Computed values

Ca4Al6O13 [I-43m] was studied in HSE, where its calculated widest gap near the Fermi level equals 5.558 eV and its calculated gap between filled and empty levels equals 5.558 eV.
Within HSE, a neutral Ti self-interstitial (Ti_{i}) in As2BaO8Ti [P-3, #147] (36-atom cell) is found to have a calculated widest gap near the Fermi level of 3.050 eV and a calculated gap between filled and empty levels of 3.050 eV.
O on the Cl site (O_{Cl}) (site 4 of 4) in Cl4CuLi3 [R3m, #160] (1 in 16) was studied in GGA-PBEsol, where its calculated widest gap near the Fermi level equals 2.318 eV and its calculated gap between filled and empty levels equals 0.000 eV.
chalcopyrite AGS was studied in RS-DDH, where its calculated widest gap near the Fermi level equals 2.348 eV and its calculated gap between filled and empty levels equals 2.348 eV. In experiments on it, the band gap is 2.7 eV (chalcopyrite, 298 K).
Within GGA-PBEsol, BiMg2O6Y [R3, #146] is found to have a calculated widest gap near the Fermi level of 3.392 eV and a calculated gap between filled and empty levels of 1.819 eV.
Within HSE, Pd on the Te site (Pd_{Te}) (site 5 of 5) in Ga7Te10 [R32, #155] (1 in 20) is found to have a calculated widest gap near the Fermi level of 1.125 eV and a calculated gap between filled and empty levels of 1.125 eV.
Within HSE, Ge4SSe4Sn [Cm, #8] is found to have a calculated widest gap near the Fermi level of 0.354 eV and a calculated gap between filled and empty levels of 0.354 eV.
S substituting for Se (5-fold site) in KZrSe2F [P21/m] (1 in 16) was studied in DFT-LDA, where its calculated widest gap near the Fermi level equals 1.091 eV and its calculated gap between filled and empty levels equals 1.091 eV.
Within HSE, a neutral O monovacancy (V_{O}) (site 1 of 2) in GeIn2MgO6 [R3, #146] (40-atom cell) is found to have a calculated widest gap near the Fermi level of 2.269 eV and a calculated gap between filled and empty levels of 2.269 eV.
Ba substituting for La in LaCoH6 [R-3m] (1 in 4) was studied in GGA-PBEsol, where its calculated widest gap near the Fermi level equals 1.317 eV and its calculated gap between filled and empty levels equals 0.000 eV.
Within SOGGA, Sr on the Cd site (Sr_{Cd}) in CdCN2 (cadmium cyanamide) [R-3m, #166] (1 in 13) is found to have a calculated widest gap near the Fermi level of 2.392 eV and a calculated gap between filled and empty levels of 2.392 eV.
Sn substituting for Sb in a sheet of Bi2Sb2Ga2Te9 (1 in 4) was studied in GGA-PBEsol, where its calculated widest gap near the Fermi level equals 0.475 eV and its calculated gap between filled and empty levels equals 0.000 eV.
Zr on the In site (Zr_{In}) (site 2 of 3) in Ag3CuIn4Te8 [P-4, #81] (1 in 8) was studied in DSH, where its calculated widest gap near the Fermi level equals 0.706 eV, its calculated gap between filled and empty levels equals 0.557 eV, its net spin moment of the cell equals 1 μB and its largest spin moment on one atom equals 0.615 μB.
S2SeTe2Zn5 [R3m, #160] was studied in MS-PBEl, where its calculated widest gap near the Fermi level equals 0.668 eV and its calculated gap between filled and empty levels equals 0.668 eV.
Within r²SCAN, Se on the Br site (Se_{Br}) (site 2 of 5) in Br9CsHf2 [P2/c, #13] (1 in 36) is found to have a calculated widest gap near the Fermi level of 1.865 eV and a calculated gap between filled and empty levels of 0.870 eV.
LiMo3O8Y [P3m1, #156] was studied in HSE, where its calculated widest gap near the Fermi level equals 2.532 eV and its calculated gap between filled and empty levels equals 2.532 eV.
Within GGA-PBEsol, a neutral Sn-on-Hf antisite defect (Sn_{Hf}) in HfMg2O6Sn [R3, #146] (40-atom cell) is found to have a calculated widest gap near the Fermi level of 3.318 eV and a calculated gap between filled and empty levels of 3.318 eV.
A neutral Zr-on-vanadium antisite defect (Zr_{V}) in FO4VZr [C2/m, #12] (28-atom cell) was studied in DD-RSH-CAM (remark: doubtful), where its calculated widest gap near the Fermi level equals 3.900 eV.
Mg on the Au site (Mg_{Au}) in fischesserite Ag3AuSe2 (1 in 4) was studied in HSE, where its calculated widest gap near the Fermi level equals 0.569 eV and its calculated gap between filled and empty levels equals 0.000 eV. In experiments on undoped Ag3AuSe2 (I4132), the band gap is 0.9 eV (powder, diffuse reflectance).
Within HSE, a neutral O monovacancy (V_{O}) (next to 3 Ga and 1 In) in Ga2In2O8Sn [C2/m, #12] (39-atom cell) (remark: doubtful: the cell isn't fully relaxed) is found to have a calculated widest gap near the Fermi level of 1.834 eV and a calculated gap between filled and empty levels of 1.834 eV.
PbCd3Se3Te [Pmm2] was studied in r²SCAN, where its calculated widest gap near the Fermi level equals 1.640 eV and its calculated gap between filled and empty levels equals 1.640 eV.
As4BrKO6 [P6/mmm, #191] was studied in RS-DDH, where its calculated widest gap near the Fermi level equals 5.319 eV and its calculated gap between filled and empty levels equals 5.319 eV.
As2Br2MoW [P3m1, #156] was studied in HSE06+D3(BJ), where its calculated widest gap near the Fermi level equals 1.060 eV and its calculated gap between filled and empty levels equals 1.060 eV.
Within DD-RSH-CAM, a neutral Mg vacancy in RbMgSb [P4/nmm] (48-atom cell) is found to have a calculated widest gap near the Fermi level of 1.251 eV, a net spin moment of the cell of 2 μB and a largest spin moment on one atom of 0.200 μB.
A neutral Ba-on-Hg antisite defect (Ba_{Hg}) in BaHgSnSr [F-43m, #216] (32-atom cell) was studied in HSE (remark: doubtful: the run may have ended in a false, metastable or unconverged electronic or spin state), where its calculated widest gap near the Fermi level equals 0.244 eV, its calculated gap between filled and empty levels equals 0.244 eV, its net spin moment of the cell equals 2 μB and its largest spin moment on one atom equals 0.069 μB.
Within HSE, Ga on the Mg site (Ga_{Mg}) in periclase (magnesia) (12.5% Ga) (remark: doubtful: the run may have ended in a false, metastable or unconverged electronic or spin state) is found to have a calculated widest gap near the Fermi level of 3.973 eV, a calculated gap between filled and empty levels of 0.000 eV, a net spin moment of the cell of 0.111 μB and a largest spin moment on one atom of 0.048 μB. As measured, undoped MgO (Fm-3m) has a band gap of 7.8 eV (direct).
Within GGA-PBEsol, As substituting for Se (next to 3 Cd and 1 Mg) in MgCd5S2Se4 [R3] (1 in 8) (remark: doubtful: the moment doesn't fit the electron count, so bands are partly filled on this k-mesh) is found to have a calculated widest gap near the Fermi level of 0.547 eV and a calculated gap between filled and empty levels of 0.000 eV.
half-Heusler RhSbZr was studied in DSH, where its calculated widest gap near the Fermi level equals 1.351 eV and its calculated gap between filled and empty levels equals 1.351 eV.
Within r²SCAN+rVV10, FeK3O9Ta2 [P-3m1, #164] is found to have a calculated widest gap near the Fermi level of 0.351 eV and a calculated gap between filled and empty levels of 0.351 eV.
Within DSH, SrV3O7 [Pmmn] (remark: doubtful) is found to have a calculated widest gap near the Fermi level of 5.997 eV.
Ge2O6Zr [C2/c, #15] was studied in DD-RSH-CAM, where its calculated widest gap near the Fermi level equals 8.192 eV and its calculated gap between filled and empty levels equals 8.192 eV.
Within HSE, Bi on the Lu site (Bi_{Lu}) in fergusonite lutetium tantalate [C2/c, #15] (1 in 4) is found to have a calculated widest gap near the Fermi level of 4.824 eV and a calculated gap between filled and empty levels of 4.824 eV.